Calculated properties

[PBE0+SOC] SnSb2Te4 (space group R-3m, no. 166), Y dopant on a Sb site, doped with 25% yttrium: calculated largest E_g near the Fermi energy = 0.466 eV, calculated electronic gap between occupied and empty levels = 0.466 eV
[DFT-HSE06] Cs2PdSeTe (space group Imm2, no. 44), neutral Pd antisite on the Te site, supercell of 35 atoms: calculated largest E_g near the Fermi energy = 1.505 eV, calculated electronic gap between occupied and empty levels = 1.505 eV
[DFT-HSE06] Zn3Se2Te (space group P3m1, no. 156), neutral interstitial Cu, supercell of 24 atoms: calculated largest E_g near the Fermi energy = 1.349 eV, calculated electronic gap between occupied and empty levels = 0.000 eV
[DFT-HSE06] GdVO4 (space group I41/a, no. 88), S dopant on an O site, 1 out of 16: calculated largest E_g near the Fermi energy = 2.805 eV, calculated electronic gap between occupied and empty levels = 2.805 eV, net magnetic moment of the simulation cell (spin only) = 28 μB, maximum spin magnetic moment on a single atom = 6.847 μB
[DFT-HSE06] orthorhombic LaGaO3 (space group Pnma, no. 62), Ge dopant on an O site (site 1 of 2), 1 out of 24: calculated largest E_g near the Fermi energy = 2.834 eV, calculated electronic gap between occupied and empty levels = 2.834 eV [measured: undoped LaGaO3 (Pnma): band gap = 4.4 eV]
[mBJ] pyrite PtN2: calculated largest E_g near the Fermi energy = 1.735 eV, calculated electronic gap between occupied and empty levels = 1.735 eV
[DD-RSH-CAM] monoclinic Sr2SiO4, Ge dopant on an O site (site 3 of 4), 1 out of 16: calculated largest E_g near the Fermi energy = 3.660 eV, calculated electronic gap between occupied and empty levels = 3.660 eV
[DFT-HSE06] Ag4SSe (space group P4mm): calculated largest E_g near the Fermi energy = 1.732 eV, calculated electronic gap between occupied and empty levels = 1.732 eV
[DD-RSH-CAM] NaCuClI (space group P3m1, no. 156), neutral Cl antisite on the I site, supercell of 36 atoms: calculated largest E_g near the Fermi energy = 4.763 eV, calculated electronic gap between occupied and empty levels = 4.763 eV
[DFT-PBEsol] KAuC2 (space group P4/mmm, no. 123): calculated largest E_g near the Fermi energy = 1.748 eV, calculated electronic gap between occupied and empty levels = 1.748 eV
[DFT (LDA)] GeSb2Te4 (space group R3m), Pb substituting for Ge, 1 in 4: calculated largest E_g near the Fermi energy = 0.253 eV, calculated electronic gap between occupied and empty levels = 0.253 eV
[SOGGA11-X] FePTe (space group P21/c, no. 14): calculated largest E_g near the Fermi energy = 3.360 eV, calculated electronic gap between occupied and empty levels = 3.360 eV
[RS-DDH] Na2AgCl3 (space group I4/mmm, no. 139), neutral Na vacancy, supercell of 30 atoms (remark: doubtful: a hybrid seldom loses a moment, so this one has probably kept a false state from its start): calculated largest E_g near the Fermi energy = 4.162 eV, calculated electronic gap between occupied and empty levels = 0.000 eV, net magnetic moment of the simulation cell (spin only) = 0.002 μB, maximum spin magnetic moment on a single atom = 0.000 μB
[DD-PBE0] LiNbO3-type ZnGeO3: calculated largest E_g near the Fermi energy = 4.220 eV, calculated electronic gap between occupied and empty levels = 4.220 eV
[r²SCANh] monoclinic HfO2: calculated largest E_g near the Fermi energy = 5.495 eV, calculated electronic gap between occupied and empty levels = 5.495 eV [measured: band gap = 5.7 eV (monoclinic)]
[DFT-PBEsol] CaF2 (space group Fm-3m), Nb substituting for Ca, 12.5% Nb: calculated largest E_g near the Fermi energy = 6.203 eV [measured: undoped CaF2 (fluorite, Fm-3m): band gap = 12.2 eV (low temperature)]